EAM (force field) gives intermetallic MoCo₅PtAl (Amm2) (remark: without LO-TO splitting) a highest optical phonon frequency at Γ of 330 cm⁻¹. MS-PBEl predicts that intermetallic ZrIr₈ (I4/mmm) has a DOS near E_F (about ±0.2 eV) of 1.070 states/eV per atom. r²SCAN predicts that intermetallic Y₂Ni₂Ga₃ (C2/m) has a DOS near E_F (about ±0.2 eV) of 0.684 states/eV per atom. Hartree-Fock predicts that manganese tungsten oxide (Mn₃WO₆) (R3̄) (-1.5% [112̄0] uniaxial strain, lateral dimensions fixed) (remark: not the ground state) has a calculated E_g of 11.36 eV. HSE06 gives SrCr4Se8 (R-3m) (spins alternating (10-10) planes) a highest spin moment of any atom of 3.027 μ_B. MACE-MPA-0 (machine-learned potential) predicts that Pt9AlSn2 (P4/mmm) has a B_0 of 214 GPa. mBEEF gives SnHg₂STe₂ (P3̄m1) (remark: doubtful: it includes the strain energy of another functional's geometry) an E_f of -0.06 eV per atom. r²SCAN predicts that C₄H₉NO₄Se (Pc) (pressure: 2 GPa) (remark: doubtful) has a conduction-band effective mass of 2.95 m₀. r²SCAN gives beryllium calcium oxide (BeCaO₂) (I4̄2d) (+1.5% (001) biaxial strain, out-of-plane dimension fixed) an onset energy of strong light absorption (abs. coeff. 10/μm) of 6.105 eV, a reflectance (589 nm) of 9.209 %, a real refractive index (589 nm) of 1.871, an Im(ñ) at 589 nm of 0.000, a real refractive index (193 nm) of 2.575 and an Im(ñ) at 193 nm of 0.427. r²SCAN predicts that Sn₄Ge₁₀SiC (P1) (under biaxial strain of -1.5% in the (001) plane) has a volume per atom of 23.3 Å³/atom. HSE06 gives Ir3Mg4 (R-3m) (on the lattice of Ir3In4) a calculated E_g of 0.00 eV. rVV10 gives intermetallic Pt₄NiCu₃ (P4/mmm) a DOS near E_F (about ±0.2 eV) of 0.918 states/eV per atom, a degree of spin polarisation around E_F of -30.79 % and a highest spin moment of any atom of 0.868 μ_B. PET-OMat-S (machine-learned potential) predicts that nickel magnesium arsenide (Ni₅MgAs) (P4/mmm) (remark: without LO-TO splitting) has a highest optical phonon frequency at Γ of 322 cm⁻¹. PET-MAD-S 1.6 (machine-learned potential) gives barium hafnium sulfide (Ba₄Hf₃S₁₀) (I4/mmm) a volume per atom of 26.0 Å³/atom. EAM (force field) gives CoCu2Al4 (C2/m) (+3% biaxial strain in the (001) plane) (remark: doubtful: it relaxed to a cell whose proportions differ from the given one's by over 8%) a ΔE vs. the undeformed cell of 9.386 meV per atom and an average in-plane normal stress (+ tensile, − compressive) of 3.298 GPa. r²SCAN gives Ba6SnO8 (Fm-3m) (+1.5% biaxial strain in the (001) plane) a volume per atom of 21.3 Å³/atom. r²SCAN predicts that intermetallic ZrCoGa₂ (Cmcm) has a B_0 of 149 GPa. HSE06 gives intermetallic Co₅NiCu (I4mm) a DOS near E_F (about ±0.2 eV) of 0.366 states/eV per atom, a degree of spin polarisation around E_F of -50.00 % and a highest spin moment of any atom of 2.106 μ_B. r²SCAN predicts that W₃Ti₂Si₂C₇ (R3m) (pressure: 3 GPa) has an a-axis lattice constant of 3.182 Å, a unit-cell parameter c of 57.79 Å, a ρ of 7.740 g/cm³, a mean NN distance of 1.958 Å, a distance from tungsten to the closest atom in its first coordination shell of 1.978 Å and a longest W bond length in the first coordination shell of 2.082 Å. BEEF-vdW gives Ga₃B₂As₄Sb (Cm) a calculated direct band gap of 0.675 eV. PET-MAD-S 1.6+D3(BJ) (machine-learned potential) gives C₁₀H₇N₃ (P1̄) (under biaxial strain of +2.4% in the (010) plane) a volume per atom of 10.5 Å³/atom. In experiments on unstrained C10H7N3 (P-1), the volume is 10.36 Å³/atom (114 K, diffraction). PBEsol gives Zn3Hg3Se5Te (P3m1) an E_f of -0.36 eV per atom. PBEsol gives strontium tin telluride (SrSn₂Te₃) (P3̄m1) a m_h* (harmonic average over directions) of 0.167 m₀, a Hill-averaged shear modulus G_H of 25.16 GPa, a Young's modulus E in the Hill approximation of 63.11 GPa, a C11 of 73.61 GPa and a C12 of 18.98 GPa. PET-OMat-S (machine-learned potential) predicts that gold nickel arsenide (Au₅NiAs) (P4/mmm) has a B_0 of 113 GPa. Stillinger-Weber (force field) gives zinc mercury sulfide (ZnHg₂S₃) (Cc) a volume per atom of 23.2 Å³/atom. HISS gives uranium bismuth telluride (UBiTe) (P4/nmm) (under biaxial strain of +2% in the (001) plane) a highest spin moment of any atom of 2.790 μ_B. HSEsol predicts that SbCr2AlO6 (R3) has a Hill-averaged shear modulus G_H of 91.68 GPa, a Young's modulus E in the Hill approximation of 240.5 GPa, a C11 of 358.2 GPa, a C12 of 180.1 GPa, a C13 of 149.7 GPa and a C33 of 268.9 GPa. PET-OMAD-S+D3(BJ) (machine-learned potential) gives GeBiSe3 (R-3) an E_f of -0.31 eV per atom. PBEsol predicts that CaFeAs2O6 (R3) (remark: doubtful: the gap is so narrow that the bands may be inverted) has a conduction-band effective mass of 0.80 m₀. PET-OMat-S (machine-learned potential) predicts that Hg₂ZnSeTe₂ (P3m1) has an E_f of -0.25 eV per atom. rSCAN predicts that SrZrTeO₆ (P312) has a calculated direct band gap of 3.458 eV. MS2 predicts that Ba₂CuO₂F₂ (I4/mmm) (pressure: 8 GPa) has a DOS near E_F (about ±0.2 eV) of 0.100 states/eV per atom.